Calculated properties

Ba$_2$Cu$_3$FO$_6$Y (space group Pmmm) by HSE06 => size of the largest magnetic moment inside any copper atomic sphere 0.68 Bohr magnetons
LiNa$_2$O$_6$Pt$_2$ (space group C2/m) by HSE06 => size of the largest magnetic moment inside any oxygen atomic sphere 0.17 Bohr magnetons, size of the largest magnetic moment inside any platinum atomic sphere 0.17 Bohr magnetons
InTi2F8 (space group Immm) by HSE06 => size of the largest magnetic moment inside any titanium atomic sphere 0.34 Bohr magnetons
CsCoCl$_3$ (cesium cobalt trichloride) (space group P6$_3$/mmc) by HSE06 => size of the largest magnetic moment inside any cobalt atomic sphere 2.68 Bohr magnetons; vs measured: ordered moment = 3.11 μB (single crystal, for Co, neutron diffraction)
Cu$_4$O$_9$P$_2$ (space group P$\bar{1}$) by HSE06 => size of the largest magnetic moment inside any copper atomic sphere 0.78 Bohr magnetons, size of the largest magnetic moment inside any oxygen atomic sphere 0.19 Bohr magnetons
CaFe$_2$O$_{24}$P$_6$Sb$_2$ (space group R$\bar{3}$) by HSE06 => size of the largest magnetic moment inside any iron atomic sphere 4.08 Bohr magnetons
K3Cu2HgCl9 (space group C2/m) by HSE06 => size of the largest magnetic moment inside any copper atomic sphere 0.66 Bohr magnetons
CaCrLaO$_6$Ta (space group Pc) by HSE06 => size of the largest magnetic moment inside any chromium atomic sphere 3.07 Bohr magnetons
Ca$_2$CoO$_6$Pt (space group P$\bar{1}$) by HSE06 => size of the largest magnetic moment inside any cobalt atomic sphere 3.01 Bohr magnetons, size of the largest magnetic moment inside any platinum atomic sphere 0.35 Bohr magnetons, size of the largest magnetic moment inside any oxygen atomic sphere 0.23 Bohr magnetons
AgF$_3$ (silver trifluoride) (space group Pnma) by HSE06 => size of the largest magnetic moment inside any silver atomic sphere 0.89 Bohr magnetons
AuO$_6$Sb$_2$ (space group P4$_2$/mnm) by HSE06 => size of the largest magnetic moment inside any gold atomic sphere 0.54 Bohr magnetons
Ba$_2$CrO$_6$Ti (space group I4/mmm) by HSE06 => size of the largest magnetic moment inside any chromium atomic sphere 1.71 Bohr magnetons
C$_2$CsMnO$_6$ (space group P$\bar{1}$) by HSE06 => size of the largest magnetic moment inside any manganese atomic sphere 3.39 Bohr magnetons
LuO$_4$U (space group R$\bar{3}$m) by HSE06 => size of the largest magnetic moment inside any uranium atomic sphere 0.85 Bohr magnetons
KLi3Ni4F12 (space group Im-3) by HSE06 => size of the largest magnetic moment inside any nickel atomic sphere 1.76 Bohr magnetons
KMnF$_4$ (potassium tetrafluoromanganate(III)) (space group P2$_1$/c) by HSE06 => size of the largest magnetic moment inside any manganese atomic sphere 3.26 Bohr magnetons; vs measured: ordered moment = 3.06 μB (for Mn, low temperature, neutron diffraction)